First-principles data

When phosphorus incorporated on the silicon sublattice (next to 1 Ge and 3 Sn) in trigonal ordered Sn₀.₅Ge₀.₂₅Si₀.₂₅ (#156) (1/8 substitution) is calculated with DFT-PBEsol, the substitution energy is -0.05 eV.

When a (110)-oriented surface of CsCl-type CoTi (8.4 Å thick film) is calculated with DFT-PBE, the work function is 4.10 eV.

When a neutral O vacancy (site 2 of 4) in Mg2CdZnO4 (Pmm2) (32-atom cell) is calculated with DFT-r2SCAN, the average outward displacement of the defect's nearest neighbors is -0.020 Å and the displacement d_max of the most displaced host atom is 0.356 Å.

We ran rSCAN on trigonal ordered MoSe₁.₅Te₀.₅ (#156) and found that its calculated largest eigenvalue gap in the neighborhood of the Fermi level is 0.425 eV and its calculated highest occupied to lowest unoccupied eigenvalue gap is 0.425 eV. As measured, MoSe1.5Te0.5 (alloy, P63/mmc) has an optical gap of 1.42 eV (1 layer, photoluminescence peak).